Calculated properties

DFT-PBEsol predicts that Mg1 O1 [P42/mnm, #136] has a shear modulus (Hill average) of 37.16 GPa, a Young's modulus (Hill average) of 100.5 GPa, an elastic constant C11 of 126.2 GPa, an elastic constant C12 of 98.19 GPa and an elastic constant C13 of 98.57 GPa. In experiments on Mg1 O1 (Fm-3m), the shear modulus is 132 GPa (298 K) and the Young's modulus is 310 GPa (ceramic, 298 K).
DFT (r2SCAN) gives Ag2CdGeS2Te2 [C2] a volume of 27.1 Å³/atom.
r2SCAN+SOC gives Hg2 In3 Na3 Te8 [P-4, #81] a volume of 37.6 Å³/atom.
BEEF-vdW predicts that Y6InBiO2 [Fm-3m] has a volume of 22.4 Å³/atom.
DFT (r2SCAN) gives ordered Mo0.25W0.75O3 [Pm, #6] (+1.6% biaxial (001) strain at constant perpendicular cell length) an energy relative to the unstrained cell of 8.196 meV/atom and a mean in-plane stress, positive in tension of 5.601 GPa.
DFT (r2SCAN) predicts that O6 Pt1 Sr2 Ti1 [I4/m, #87] has an energy of formation of -2.60 eV/atom.
HSE06+D3 gives Cl3 Ge1 [R-3, #148] (keeping the SiCl3 lattice) a calculated band gap of 4.87 eV.
hybrid DFT (HSE06) predicts that Hf1 S2 [Pbcn, #60] has a calculated band gap of 1.62 eV. Experimentally, Hf1 S2 (phase not stated) has a band gap of 1.96 eV (single crystal, 298 K, indirect, E perpendicular to c, optical transmission).
SevenNet-l3i5 (machine-learned potential) predicts that Al3 Ni2 Ti1 [P-3m1, #164] has an energy of formation of -0.55 eV/atom.
rVV10 gives Mo1 S4 Te1 [P2/m, #10] ((100)-plane biaxial strain: +1%) (remark: doubtful: it relaxed to a cell whose proportions differ from the given one's by over 8%) a volume of 23.0 Å³/atom.
DFT-PBEsol gives Ag2 As1 P1 Sr2 [P-6m2, #187] (under an applied pressure of 4 GPa) a lowest optical phonon at the zone centre (negative if imaginary) of 50.10 cm⁻¹.
SevenNet-0 (machine-learned potential) gives Lu2Te3 [P21/m] a volume of 34.1 Å³/atom.
HSE03 predicts that Y3Au2Si [P4/mmm] has a calculated band gap of 0.00 eV.
DFT (LDA) gives Cs2 I4 K1 Rb1 [Cmmm, #65] a mean electron mass of 0.30 m_e.
DFT (r2SCAN) predicts that Al2 Ni1 [Fm-3m, #225] has an electron-phonon coupling constant λ of 0.329 and an electrons' mean free path at 300 K of 14.18 nm.
PET-OMat-S (machine-learned potential) predicts that As3 B2 In4 Sb3 [P3m1, #156] has an elastic constant C11 of 41.27 GPa, an elastic constant C12 of 41.44 GPa, an elastic constant C13 of 40.04 GPa, an elastic constant C33 of 105.4 GPa and an elastic constant C44 of 18.50 GPa.
MACE-MPA-0 (machine-learned potential) predicts that CuAuAgIn [I-4m2] has a volume of 17.4 Å³/atom.
optB86b-vdW predicts that PtNiAl2 [I-4m2] has a volume of 13.4 Å³/atom.
DFT (r2SCAN) gives Cs1 H1 O1 [Cmc21, #36] ((001)-plane biaxial strain: +3%) an energy relative to the unstrained cell of 2.902 meV/atom and a mean in-plane stress, positive in tension of 0.821 GPa.
DFT-PBEsol predicts that Al2 B1 P3 [P3m1, #156] (-1.5% biaxial (0001) strain at constant perpendicular cell length) has a calculated smallest direct gap of 1.332 eV.
hybrid DFT (HSE06) gives Cd1 Pt1 Rh2 [Cmmm, #65] (keeping the PtRh2Zn lattice) a calculated band gap of 0.00 eV.
hybrid DFT (HSE06) predicts that As1 Ga5 N4 [R3m, #160] has an energy of formation of -0.28 eV/atom.
DFT (LDA) predicts that Al1 As1 Se1 Zn1 [R3m, #160] has a mean electron mass of 0.10 m_e.
DFT (r2SCAN) gives In4 N3 P1 [Cm, #8] an energy of formation of -0.02 eV/atom.
r2SCAN0+SOC predicts that rhombohedral Sb2Te3 [R-3m, #166] (under uniaxial strain of +0.8% in the [1-100] direction) has a calculated band gap of 0.51 eV. Experimentally, unstrained Sb2Te3 (rhombohedral tetradymite-type, R-3m) has a band gap of 0.24 eV (300 K, tunnelling spectroscopy).
PET-OMAD-S (machine-learned potential) gives Heusler YPd2Sn (under an applied pressure of 7.5 GPa) a lowest optical phonon at the zone centre (negative if imaginary) of 89.46 cm⁻¹.
r2SCAN-L gives ordered Na0.5Li0.5O [P63/mmc, #194] a volume of 10.0 Å³/atom.
HSEsol predicts that B1 Co1 [Pnma, #62] ((010)-plane biaxial strain: -1.5%) has a calculated band gap of 0.00 eV. Measurements on unstrained B1 Co1 (Pnma) find a band gap of 0 eV (a metal, no gap).
DFT (r2SCAN) gives Ga1 In1 N5 Sc3 [Imm2, #44] (remark: doubtful) a hole mass (harmonic mean over directions) of 0.468 m_e.
WC gives ordered Cs1.5Rb0.5S [P-4m2, #115] a mean electron mass of 0.60 m_e.
AM05 gives Li2BaGeSe2S2 [Fmm2] a mean electron mass of 0.42 m_e.
DFT-PBEsol predicts that SnGe3 [Imm2] has a highest zone-centre vibration of the computed cell of 259.3 cm⁻¹.